Computed values

YCoF5 in C2/c by r2SCAN+U => average phonon frequency of the Y atoms 200 cm⁻¹, average phonon frequency of the Co atoms 228 cm⁻¹, average phonon frequency of the F atoms 271 cm⁻¹
MgCdSeS in R3m by r2SCAN+rVV10 => average phonon frequency of the Mg atoms 243 cm⁻¹, average phonon frequency of the Cd atoms 104 cm⁻¹, average phonon frequency of the Se atoms 152 cm⁻¹, average phonon frequency of the S atoms 230 cm⁻¹
MgZnSe2 in P-4m2 by r2SCAN+rVV10 => average phonon frequency of the Mg atoms 259 cm⁻¹, average phonon frequency of the Zn atoms 142 cm⁻¹, average phonon frequency of the Se atoms 148 cm⁻¹
MgAl2Te3Se in P1 by r2SCAN+rVV10 => average phonon frequency of the Mg atoms 228 cm⁻¹, average phonon frequency of the Al atoms 289 cm⁻¹, average phonon frequency of the Te atoms 101 cm⁻¹, average phonon frequency of the Se atoms 137 cm⁻¹
NH4Ni(HCO2)Cl2 in C2/c by r2SCAN+U+rVV10 => average phonon frequency of the N atoms 617 cm⁻¹, average phonon frequency of the H atoms 1704 cm⁻¹, average phonon frequency of the Ni atoms 187 cm⁻¹, average phonon frequency of the C atoms 916 cm⁻¹, average phonon frequency of the O atoms 498 cm⁻¹, average phonon frequency of the Cl atoms 175 cm⁻¹
Bi2GeO5 in Cmc21 by r²SCAN => average phonon frequency of the Bi atoms 105 cm⁻¹, average phonon frequency of the Ge atoms 290 cm⁻¹, average phonon frequency of the O atoms 403 cm⁻¹
SrHf4(AsO4)6 in R-3 by r²SCAN => average phonon frequency of the Sr atoms 101 cm⁻¹, average phonon frequency of the Hf atoms 160 cm⁻¹, average phonon frequency of the As atoms 346 cm⁻¹, average phonon frequency of the O atoms 462 cm⁻¹
CuNi(CN)4 in Cmcm by r2SCAN+rVV10 => average phonon frequency of the Cu atoms 203 cm⁻¹, average phonon frequency of the Ni atoms 264 cm⁻¹, average phonon frequency of the C atoms 716 cm⁻¹, average phonon frequency of the N atoms 576 cm⁻¹
AgAsO2 in C2 by r²SCAN => average phonon frequency of the Ag atoms 86 cm⁻¹, average phonon frequency of the As atoms 247 cm⁻¹, average phonon frequency of the O atoms 418 cm⁻¹
Ba2VO(PO4)2 in C2/c by r2SCAN+U => average phonon frequency of the Ba atoms 93 cm⁻¹, average phonon frequency of the V atoms 364 cm⁻¹, average phonon frequency of the P atoms 637 cm⁻¹, average phonon frequency of the O atoms 484 cm⁻¹
Ag2NiO2 in R-3m by r2SCAN+U => mean vibrational frequency 218 cm⁻¹, Debye temperature θ_D from the average phonon frequency 417 K, maximum phonon gap 0 cm⁻¹, zero-point energy 40.5 meV/atom, c_v at 298 K 0.364 J/(g K); vs observed: Ag2NiO2 (C2/m): Debye temperature = 239 K (from the heat capacity's T³ term, on a powder)
CuCo2(PO4)2 in P-1 by r2SCAN+U => average phonon frequency of the Cu atoms 209 cm⁻¹, average phonon frequency of the Co atoms 200 cm⁻¹, average phonon frequency of the P atoms 636 cm⁻¹, average phonon frequency of the O atoms 524 cm⁻¹
PrAsO4 (praseodymium(III) arsenate) in I41/a by r²SCAN => average phonon frequency of the Pr atoms 143 cm⁻¹, average phonon frequency of the As atoms 333 cm⁻¹, average phonon frequency of the O atoms 459 cm⁻¹
AsCdPSi in Cc by r²SCAN => average phonon frequency of the Cd atoms 100 cm⁻¹, average phonon frequency of the Si atoms 341 cm⁻¹, average phonon frequency of the As atoms 178 cm⁻¹, average phonon frequency of the P atoms 299 cm⁻¹
MgPtSr in Pnma by r²SCAN => average phonon frequency of the Sr atoms 111 cm⁻¹, average phonon frequency of the Mg atoms 213 cm⁻¹, average phonon frequency of the Pt atoms 72 cm⁻¹
FeO4Ru in P21/c by r2SCAN+U => average phonon frequency of the Fe atoms 225 cm⁻¹, average phonon frequency of the Ru atoms 252 cm⁻¹, average phonon frequency of the O atoms 451 cm⁻¹
Ba2MoNdO6 in P-1 by r2SCAN+U => average phonon frequency of the Ba atoms 91 cm⁻¹, average phonon frequency of the Nd atoms 151 cm⁻¹, average phonon frequency of the Mo atoms 250 cm⁻¹, average phonon frequency of the O atoms 349 cm⁻¹
Cs3MgH5 in I4/mcm by r²SCAN => average phonon frequency of the Cs atoms 49 cm⁻¹, average phonon frequency of the Mg atoms 208 cm⁻¹, average phonon frequency of the H atoms 694 cm⁻¹
Bi8K2Se13 in C2/m by r2SCAN+rVV10 => average phonon frequency of the K atoms 104 cm⁻¹, average phonon frequency of the Bi atoms 74 cm⁻¹, average phonon frequency of the Se atoms 122 cm⁻¹
Ca2LaRuO6 in P-1 by r²SCAN => average phonon frequency of the Ca atoms 223 cm⁻¹, average phonon frequency of the La atoms 128 cm⁻¹, average phonon frequency of the Ru atoms 263 cm⁻¹, average phonon frequency of the O atoms 393 cm⁻¹
AlCu2InTe4 in I-4 by r2SCAN+rVV10 => average phonon frequency of the Cu atoms 124 cm⁻¹, average phonon frequency of the In atoms 118 cm⁻¹, average phonon frequency of the Al atoms 277 cm⁻¹, average phonon frequency of the Te atoms 116 cm⁻¹
Cr2O7Zn2 in C2/c by r2SCAN+U => average phonon frequency of the Zn atoms 170 cm⁻¹, average phonon frequency of the Cr atoms 382 cm⁻¹, average phonon frequency of the O atoms 408 cm⁻¹
BaIn2Rh in Cmcm by r²SCAN => average phonon frequency of the Ba atoms 81 cm⁻¹, average phonon frequency of the Rh atoms 107 cm⁻¹, average phonon frequency of the In atoms 104 cm⁻¹
Na3MoCl6 (sodium hexachloromolybdate(III)) in P-31c by r2SCAN+U+rVV10 => average phonon frequency of the Na atoms 158 cm⁻¹, average phonon frequency of the Mo atoms 181 cm⁻¹, average phonon frequency of the Cl atoms 167 cm⁻¹
Er3GaS6 in Cmc21 by r²SCAN => average phonon frequency of the Er atoms 104 cm⁻¹, average phonon frequency of the Ga atoms 185 cm⁻¹, average phonon frequency of the S atoms 248 cm⁻¹
CrO6Pd2 in P-1 by r2SCAN+rVV10 => mean vibrational frequency 402 cm⁻¹, Debye temperature θ_D from the average phonon frequency 772 K, maximum phonon gap 0 cm⁻¹, zero-point energy 74.8 meV/atom, c_v at 298 K 0.448 J/(g K)
wurtz-stannite copper zinc silicon sulfide by r²SCAN => average phonon frequency of the Cu atoms 121 cm⁻¹, average phonon frequency of the Zn atoms 143 cm⁻¹, average phonon frequency of the Si atoms 381 cm⁻¹, average phonon frequency of the S atoms 286 cm⁻¹
O7ReY3 in C2221 by r²SCAN => average phonon frequency of the Y atoms 186 cm⁻¹, average phonon frequency of the Re atoms 188 cm⁻¹, average phonon frequency of the O atoms 423 cm⁻¹
As2BaO6 in P-31m by r²SCAN => average phonon frequency of the Ba atoms 99 cm⁻¹, average phonon frequency of the As atoms 316 cm⁻¹, average phonon frequency of the O atoms 496 cm⁻¹
CoGdSi in P4/nmm by r²SCAN => average phonon frequency of the Gd atoms 105 cm⁻¹, average phonon frequency of the Co atoms 223 cm⁻¹, average phonon frequency of the Si atoms 315 cm⁻¹
B6Ba7BiO18 in R-3 by r²SCAN => mean vibrational frequency 426 cm⁻¹, Debye temperature θ_D from the average phonon frequency 818 K, maximum phonon gap 228 cm⁻¹, zero-point energy 79.3 meV/atom, c_v at 298 K 0.372 J/(g K)
CaO3 in Aea2 by r²SCAN => average phonon frequency of the Ca atoms 216 cm⁻¹, average phonon frequency of the O atoms 412 cm⁻¹